{"formula": "P4Se2S3", "sg": "C2/c", "xc": "HSE06+D3(BJ)", "theoretical band gap [eV]": 1.28}
{"formula": "LiSbO3", "sg": "R-3c", "xc": "DFT (PBEsol)", "volume [Å³ per atom]": 10.5, "lab value": "LiSbO3 (Pnna): volume = 10.78 Å³/atom (diffraction)"}
{"formula": "FeNi2Ga", "sg": "No. 123", "xc": "DFT (PBEsol)", "volume [Å³ per atom]": 11.3}
{"formula": "MgHg4S2Se3", "sg": "No. 160", "xc": "r2SCAN meta-GGA", "volume [Å³ per atom]": 27.5}
{"formula": "MoCrPt6", "sg": "P4/mmm", "case": "+3% biaxial strain in the (100) plane, other dimensions held", "xc": "r2SCAN meta-GGA", "theoretical band gap [eV]": 0.00}
{"formula": "InAlWO6", "sg": "P-31c", "xc": "DFT (PBEsol)", "hole mass (harmonic mean over directions) [m_e]": 1.733}
{"formula": "FeAu2In", "sg": "No. 47", "xc": "DFT (PBEsol)", "energy of formation [eV per atom]": 0.06}
{"formula": "SrCaCu4O4", "sg": "No. 119", "case": "[100]–[001] shear strain: +6.75%", "xc": "HSE06 hybrid DFT", "remark": "doubtful: the cells may differ in a second way, such as a distortion that only some of them made, so their differences needn't come from the stated change", "mean electron mass [electron masses]": 0.36}